Computed values

We ran SevenNet-l3i5 (machine-learned potential) on Mg2PdO4 (space group Cmmm) and found that its B0 is 97 GPa.
We ran GGA-PBEsol on ZnSe (space group R3m) (+2% biaxial strain parallel to (0001), zero out-of-plane strain) and found that its strain energy per atom is 8.262 meV atom⁻¹ and its average of the two in-plane principal stresses (tension taken as positive) is 2.833 GPa.
We ran revTPSS on GeBi2Te4 (space group R-3m) (-1% uniaxial strain along [0001]) and found that its calculated direct gap Eg,dir is 0.628 eV. Measurements on unstrained GeBi2Te4 (R-3m) find a band gap of 0.2 eV.
When Sr3SnO4 (space group Amm2) is calculated with GGA-PBEsol, the hole effective mass mh* harmonically averaged over directions is 0.617 m₀.
When HfTiNbAu (space group P4mm) is calculated with PBEsol+SOC, the DOS within ~0.2 eV of EF is 1.004 states/eV per atom and the average Fermi velocity is 3.527 10⁵ m/s.
We ran rev-vdW-DF2 on Li2ZrI6 (space group R-3) (remark: doubtful: it includes the strain energy of another functional's geometry) and found that its formation enthalpy is -1.4 eV per atom.
When HfZr4Se10 (space group P-3m1) ([11-20] axis strained uniaxially by +3%) is calculated with rVV10, the calculated direct gap Eg,dir is 0.746 eV.
When ScGaN2 (space group R-3m) ([11-20] axis strained uniaxially by +0.8%) is calculated with HSE, the calculated band-gap energy is 2.6 eV.
We ran SevenNet-l3i5 (machine-learned potential) on Gd2B (space group R-3m) and found that its lowest q = 0 optical phonon frequency ν_opt (minus sign if imaginary) is 73.54 1/cm.
We ran SevenNet-l3i5+D3(BJ) (machine-learned potential) on CsRbBi2F8 (space group C2) and found that its cell volume per atom is 19 Å³ per atom.
When Zn2Cd3SSe4 (space group Imm2) is calculated with PET-OMat-S (machine-learned potential), the formation enthalpy is -0.7 eV per atom.
We ran GGA-PBEsol on GdLiO2 (space group R-3m) and found that its D_calc is 5.272 g cm⁻³, its nearest-neighbor distance averaged over all atoms is 1.909 angstrom, its unit-cell parameter a is 3.519 angstrom, its unit-cell parameter c is 17.29 angstrom and its average Li-site bond length (2 nearest neighbors) is 1.774 angstrom.
We ran GGA-PBEsol on Al4NPAs2 (space group I-4) (remark: doubtful) and found that its relative permittivity εr (electronic contribution, averaged over directions) is 9.463, its average lattice thermal conductivity at 300 K is 26.24 W/mK, its κL perpendicular to c at 300 K is 27.15 W/mK, its phonon thermal conductivity along the c-axis at 300 K is 24.43 W/mK, its direction-averaged lattice contribution to the thermal conductivity at 300 K with every element isotopically pure is 26.24 W/mK and its n_avg (long-wavelength limit, mean over directions) is 3.076.
We ran PET-OMat-S (machine-learned potential) on La3Y3Al2C2 (space group Fmmm) and found that its formation enthalpy is -0.3 eV per atom.
We ran SevenNet-0 (machine-learned potential) on NaBaNb2O6 (space group P4/mmm) and found that its single-crystal elastic constant C44 is 67.11 GPa, its isotropic Poisson ratio (VRH) is 0.287, its aggregate compressional wave velocity VP is 7.215 km s⁻¹, its transverse acoustic velocity vT in polycrystalline form is 3.941 km s⁻¹ and its θD^el is 547.8 K.
We ran GGA-PBEsol on PdGa (space group Pnma) (at the lattice parameters of PdSn) and found that its lowest q = 0 optical phonon frequency ν_opt (minus sign if imaginary) is 37.59 1/cm.
When Mg5ZnSe2Te4 (space group P3m1) is calculated with GGA-PBEsol, the cell volume per atom is 30 Å³ per atom.
When BaSnS3 (space group R-3c) is calculated with GGA-PBEsol, the lowest q = 0 optical phonon frequency ν_opt (minus sign if imaginary) is -36.47 1/cm.
When CuO (space group F-43m) (+2.4% uniaxial strain along [110], other dimensions held) is calculated with HISS (remark: doubtful: the cells may differ in a second way, such as a distortion that only some of them made, so their differences needn't come from the stated change), the DOS within ~0.2 eV of EF is 0.676 states/eV per atom, the average Fermi velocity is 4.159 10⁵ m/s, the strain energy per atom is -2.593 meV atom⁻¹ and the uniaxial normal stress (compression negative) is 0.212 GPa.
We ran HSE on NiO (space group R-3m) ([11-20] axis strained uniaxially by -2.25%) and found that its cell volume per atom is 9 Å³ per atom. In experiments on unstrained NiO (Fm-3m), the volume is 9.11 Å³/atom (diffraction).
When SnGeC (space group P3m1) is calculated with r²SCAN, the formation enthalpy is 1.1 eV per atom.
When AlBiSe (space group P21/m) is calculated with DFT-LDA (remark: doubtful: it includes the strain energy of another functional's geometry), the formation enthalpy is -0.4 eV per atom.
We ran r²SCAN on Co4PtNi (space group P6/mmm) (at 3 GPa) and found that its cell volume per atom is 12 Å³ per atom.
When Mn2IrB2 (space group Cmmm) is calculated with r2SCAN+rVV10, the magnetization M is 1.3 μ_B/atom.
We ran r²SCAN on LaLuY2O6 (space group Pm) ([100] axis strained uniaxially by +1%) and found that its unit-cell parameter a is 5.927 angstrom, its cell length b is 3.663 angstrom, its unit-cell parameter c is 6.503 angstrom, its D_calc is 6.912 g cm⁻³, its nearest-neighbor distance averaged over all atoms is 2.260 angstrom and its shortest bond length from Y to its first coordination sphere is 2.173 angstrom.
When InAl3Sb4 (space group R3m) is calculated with SCAN+rVV10, the calculated band-gap energy is 0.9 eV.
When BaBO3 (space group P1) (at 3 GPa) is calculated with HISS, the calculated band-gap energy is 5.8 eV.
We ran PET-OMat-S+D3(BJ) (machine-learned potential) on CaAgSeCl (space group R-3m) and found that its cell volume per atom is 24 Å³ per atom.
We ran GGA-PBEsol on Zr3Te2Se (space group R32) and found that its cell volume per atom is 22 Å³ per atom.
When Co2Al3 (space group P-3m1) is calculated with SevenNet-l3i5 (machine-learned potential), the formation enthalpy is -0.6 eV per atom.
When W2VB4 (space group Immm) is calculated with HSE, the B0 is 348 GPa.
We ran GGA-PBEsol on MnCoZn4 (space group P4/mmm) ([100] axis strained uniaxially by -3%) and found that its unit-cell parameter c is 10.32 angstrom, its D_calc is 8.305 g cm⁻³, its nearest-neighbor distance averaged over all atoms is 2.514 angstrom, its shortest bond length from Mn to its first coordination sphere is 2.574 angstrom, its maximum distance from Mn to its first-shell neighbors is 2.724 angstrom and its mean ε_trans is 1.371 %.